DFT results

Compound & Space group & Case & lab value & Method & Remark & Result \\
\hline
Ba3In2O6 & I4/mmm & Sr incorporated on the Ba sublattice (Sr_Ba) (22-fold site), 1/9 substitution & undoped Ba3In2O6 (tetragonal, I4/mmm): band gap 2.8 eV (powder) & DFT-HSE06 & - & theoretical largest gap near EF 2.139 eV; theoretical E_LUMO − E_HOMO 2.139 eV \\
BaHfAs2 & R-3m & neutral As vacancy, 28-atom cell, from the pure elements & - & OFR2 & doubtful: it includes the strain energy of another functional's geometry & defect formation energy 3.04 eV \\
BaZnCO3F2 & P63/m & Se incorporated on the F sublattice (Se_F), 1/12 substitution & - & DFT-r2SCAN & - & net spin magnetic moment per cell 1 μ_B; largest local magnetic moment (spin contribution) 0.517 μ_B \\
MnFe3Ni(110) slab & I4mm & d_slab = 7.9 Å & - & PET-OMat-S (machine-learned potential) & - & surface formation energy 2.24 J/m² \\
Fe2Hf3Si4 & C2/m & - & - & MACE-MPA-0 (machine-learned potential) & - & lowest optical-branch frequency at the BZ center (negative for an imaginary mode) 76.88 cm^-1 \\
Ta3B2 & P4/mbm & (101) surface, 7.2 Å film & - & DFT-HSE06 & - & theoretical energy gap 0.00 eV \\
Al2O3 & P63/mmc & (10-10) surface, 10.5 Å film & Al2O3 (phase not stated): mean surface energy 0.905 J/m² (polycrystal) & DFT-r2SCAN & - & surface formation energy 1.69 J/m² \\
Ti3Rh2Pd(110) slab & P4/mmm & d_slab = 4.1 Å & - & DFT-r2SCAN & - & workfunction 4.12 eV \\
NiCuTe4 & P2/m & - & - & DFT-PBEsol & - & N(E) within ~0.4 eV of EF 0.578 states/eV per atom \\
W2RuB2 & P4/mbm & neutral Ru on the W site (Ru_W), periodic cell with 30 atoms & - & OFR2 & - & N(E) within ~0.4 eV of EF 0.522 states/eV per atom \\
Mg3RuPd2Ge3 & P-62m & - & - & DFT-r2SCAN & - & bulk modulus K 112 GPa \\
Ti3TaW4 & Cmm2 & - & - & EAM (force field) & - & bulk modulus K 191 GPa \\